Q: What does r2SCAN+D3(BJ) give for Al2S2ClBr (space group Cm) (-1.2% biaxial strain in the (010) plane)?
A: The calculated band gap is 3.81 eV.

Q: What does LDA (VWN) give for cubic CsCdCl3 (space group Pm-3m, #221)?
A: The calculated band gap is 1.45 eV.
In experiments on CsCdCl3 (P63/mmc), the optical gap is 4.75 eV (optical absorption).

Q: What does DFT-HSE06 give for monoclinic TlHI2 (space group C2/c, #15)?
A: The calculated band gap is 3.88 eV.

Task: estimate the DFT-HSE06 result for monoclinic Au2CdSiSe2STe (space group Cm, #8).
Answer: calculated band gap 1.01 eV

Task: estimate the LMBJ result for InAlPAs (space group Pmm2) (+3% biaxial strain in the (001) plane).
Answer: calculated band gap 1.77 eV

Q: What does DFT-HSE06 give for tetragonal LaMnFePb2 (space group I-4m2, #119) (remark: not the ground state)?
A: The calculated band gap is 0.00 eV.

Task: estimate the DFT-HSE06 result for trigonal Mg2CdZnO4 (space group P3m1, #156).
Answer: calculated band gap 2.45 eV

Task: estimate the optB88-vdW result for CaO2 (space group Immm).
Answer: calculated band gap 1.82 eV

Task: estimate the HSE12s result for orthorhombic ScZrSiGeAs2 (space group Pmm2, #25).
Answer: calculated band gap 0.00 eV

Task: estimate the DSH result for Ba2LaTaO6 (space group C2/m).
Answer: calculated band gap 6.32 eV

Q: What does DFT-PBEsol give for wurtzite CdSe (space group P63mc, #186) (-1% biaxial strain in the (0001) plane)?
A: The calculated band gap is 0.52 eV.
Measurements on unstrained CdSe (P63mc) find a band gap of 1.7 eV (300 K).

Task: estimate the HISS result for WPd3 (space group I4/mmm).
Answer: calculated band gap 0.00 eV

Task: estimate the DFT-HSE06 result for trigonal RbLiSnCl6 (space group P312, #149) (-1.6% biaxial strain in the (0001) plane).
Answer: calculated band gap 4.49 eV

Q: What does evGW0@r2SCAN give for trigonal In4Ga2P3As3 (space group P3m1, #156) (at 2 GPa)?
A: The calculated band gap is 1.01 eV.

Q: What does DFT-HSE06 give for tetragonal BePbSb2 (space group I-42d, #122) (+2% biaxial strain in the (100) plane)?
A: The calculated band gap is 0.00 eV.

Task: estimate the DFT-PBEsol result for rhombohedral Ga2B2N3Sb (space group R3m, #160).
Answer: calculated band gap 0.00 eV

Task: estimate the BEEF-vdW result for CaYSn2 (space group Amm2).
Answer: calculated band gap 0.00 eV

Task: estimate the B1WC result for Ca2CdSO6 (space group R-3).
Answer: calculated band gap 3.75 eV

Task: estimate the HSE06+D3(BJ) result for trigonal ZrHf2S2Se4 (space group P3m1, #156) (on the lattice of ZrPt2S2Se4).
Answer: calculated band gap 0.00 eV

Task: estimate the DFT-HSE06 result for Heusler HfPd2Sn (space group Fm-3m).
Answer: calculated band gap 0.00 eV

Q: What does DFT-HSE06 give for trigonal Ga3NAs2 (space group P3m1, #156) (at 1.5 GPa)?
A: The calculated band gap is 0.00 eV.

Task: estimate the DFT-PBEsol result for cubic Nb3WO8 (space group Pm-3m, #221).
Answer: calculated band gap 0.00 eV

Task: estimate the HSE03 result for orthorhombic Ag2CuMg (space group Pmm2, #25).
Answer: calculated band gap 0.00 eV

Task: estimate the HSE06+D3(BJ) result for triclinic H2InBr5 (space group P1, #1) (on the lattice of H2GaBr5).
Answer: calculated band gap 3.99 eV

Q: What does DFT (LDA) give for hexagonal InScO3 (space group P63/mmc, #194)?
A: The calculated band gap is 2.55 eV.

Task: estimate the DFT-PBEsol result for HfMoNiSi2 (space group I-4m2).
Answer: calculated band gap 0.00 eV

Q: What does DD-r2SCANH give for rhombohedral MgZnIn4O8 (space group R3m, #160)?
A: The calculated band gap is 3.86 eV.

Q: What does HISS give for monoclinic Bi2OSe2 (space group C2/m, #12)?
A: The calculated band gap is 1.65 eV.

Task: estimate the DFT-r2SCAN result for tetragonal ZrNbSe4 (space group I-4m2, #119).
Answer: calculated band gap 0.00 eV

Q: What does HSEsol give for tetragonal Sc3AlN4 (space group I4/mmm, #139) (+1% biaxial strain in the (001) plane, other dimensions held)?
A: The calculated band gap is 1.33 eV.

Task: estimate the MS2 result for Ag2B2SeTe3 (space group C2) (+1.5% biaxial strain in the (001) plane).
Answer: calculated band gap 1.31 eV

Q: What does DFT (LDA) give for orthorhombic Sc2Co2MnFeGe4 (space group C222, #21) (remark: not the ground state)?
A: The calculated band gap is 0.00 eV.